Simulation summary

When ordered Ni3Si0.5Ge0.5 (P4/mmm, No. 123) (+2% uniaxial strain along [100], other dimensions held) is calculated with vdW-DF, the computed band gap is 0.00 eV.

We ran MACE-MPA-0 (machine-learned potential) on YbHg2P2 (P-3m1, No. 164) and found that its elastic constant C44 is 23.77 GPa, its Poisson's ratio (Hill average) is 0.300, its longitudinal speed of sound in a polycrystal is 3.374 km/s, its transverse speed of sound in a polycrystal is 1.804 km/s and its elastic Debye temperature is 211.6 K.

When Mg2MnBr6 (R-3) is calculated with r2SCAN+rVV10, the energy of formation is -1.76 eV per atom.

We ran HSE06 hybrid DFT on Mg2CdS2Te (Cmc2_1, No. 36) and found that its computed smallest direct gap is 3.151 eV.

We ran Stillinger-Weber (force field) on Cd3HgSeS3 (P1) and found that its volume is 25.6 Å³ per atom.

We ran rev-vdW-DF2 on HfSn4S8Se2 (C2/m) and found that its volume is 23.7 Å³ per atom.

When Bi2AlS4I (C2/m, No. 12) (+1% biaxial strain in the (001) plane) is calculated with HSE06 hybrid DFT, the computed band gap is 2.22 eV.

When RhCo6 (C2/m, No. 12) is calculated with r2SCAN-L, the density of states within about 0.2 eV of the Fermi level is 1.044 states/eV per atom, the spin polarisation near the Fermi level is -69.77 % and the largest spin moment on one atom is 1.757 μB.

When Hf3ZrCu4 (P4/mmm) is calculated with r2SCAN meta-GGA, the density of states within about 0.2 eV of the Fermi level is 0.655 states/eV per atom and the spin polarisation near the Fermi level is 22.55 %.

We ran r2SCAN meta-GGA on orthorhombic perovskite MgTiO3 and found that its volume is 9.8 Å³ per atom. When MgTiO3 (R-3) is measured, the volume is 10.25 Å³/atom (diffraction).

We ran HSEsol on Pb2SSe (P4/mmm) and found that its computed band gap is 0.67 eV. Experimentally, PbS0.5Se0.5 (alloy, Fm-3m) has a band gap of 0.33 eV (300 K).

When Ir3Ge (Pm-3m, No. 221) (on the lattice of Ni3Ge) is calculated with HISS, the computed band gap is 0.00 eV.

When Sr2TaNO3 (Immm, No. 71) is calculated with GLLB-SC (remark: doubtful), the mean electron mass is 0.35 electron masses.

When MnGa2Al6 (P-62m, No. 189) is calculated with MACE-MPA-0 (machine-learned potential), the elastic constant C44 is 25.36 GPa, the Poisson's ratio (Hill average) is 0.365, the longitudinal speed of sound in a polycrystal is 5.059 km/s, the transverse speed of sound in a polycrystal is 2.332 km/s and the elastic Debye temperature is 314.5 K.

When Fe2Co2Al7 (C2/m) is calculated with LDA+SOC, the net moment is 0.15 μB per atom.

When YMn3Al3GaO12 (R-3) (spins up-up-down) is calculated with PBEsol+SOC, the net moment is 0.20 μB per atom.

We ran PBEsol+DMFT on Cr5Si (P-3m1) and found that its largest lasting moment of a d shell in the paramagnet is 0.406 μB, its largest instantaneous moment of a d shell is 2.007 μB and its mass enhancement of the quasiparticles is 1.357.

When Sc5C (R-3m, No. 166) (+4.5% shear strain between [11-20] and [1-100]) is calculated with TM, the density of states within about 0.2 eV of the Fermi level is 1.427 states/eV per atom.

When YNbSe4 (C2/c, No. 15) (+2.25% biaxial strain in the (100) plane, other dimensions held) is calculated with DFT (PBEsol), the computed band gap is 0.00 eV.

We ran DFT (PBEsol) on 2H-GeC (-0.75% biaxial strain in the (0001) plane) and found that its strain normal to the (0001) plane is 0.157 %.

We ran r2SCAN meta-GGA on BaMg6Ag4 (P-6m2, No. 187) and found that its density of states within about 0.4 eV of the Fermi level is 0.516 states/eV per atom.

We ran WC on In2SnF6 (C2/m) and found that its computed smallest direct gap is 2.027 eV.

When Mo2InC (R3m, No. 160) is calculated with r2SCAN meta-GGA, the volume is 14.6 Å³ per atom.

When CS14 (R-3m, No. 166) (at 4 GPa) is calculated with RS-DDH, the computed smallest direct gap is 3.588 eV.

When Li6UO6 (R-3m, No. 166) is calculated with r2SCAN+D4, the mean electronic relative permittivity is 3.044, the long-wavelength refractive index (mean over directions) is 1.745 and the birefringence (extraordinary less ordinary index) is -0.066.

We ran PET-OMAD-S (machine-learned potential) on NbMoCu3Al3 (Pmm2, No. 25) and found that its volume is 14.1 Å³ per atom.

When NiAs-type AlAs (P6_3/mmc, No. 194) (-1% uniaxial strain along [0001]) is calculated with r2SCAN meta-GGA, the density of states within about 0.2 eV of the Fermi level is 0.135 states/eV per atom, the energy relative to the unstrained cell is 0.767 meV/atom and the uniaxial stress, positive in tension is -1.582 GPa.

We ran r2SCAN meta-GGA on Ti5Ir (C2/m, No. 12) and found that its mean distance from the Ti site to its first shell of neighbours is 2.936 Å.

When LaIn2BiSe4 (P2/m) (+1.2% biaxial strain in the (010) plane) is calculated with r2SCAN meta-GGA, the onset of strong absorption (10 per μm) is 1.597 eV, the reflectance at 589 nm is 43.94 %, the refractive index at 589 nm is 4.413, the extinction coefficient at 589 nm is 1.480, the refractive index at 193 nm is 0.898 and the extinction coefficient at 193 nm is 1.828.

When ZrPtGe (Pnma, No. 62) (+0.5% biaxial strain in the (001) plane) is calculated with LAK, the density of states within about 0.4 eV of the Fermi level is 0.232 states/eV per atom.

When Zr2Ti2W3N7 (R3m, No. 160) (on the lattice of Zr2Ti2Cr3N7) is calculated with HSE06 hybrid DFT, the density of states within about 0.4 eV of the Fermi level is 0.358 states/eV per atom.

When VCo2Ge (Fm-3m) is calculated with r2SCAN meta-GGA, the net moment is 0.75 μB per atom.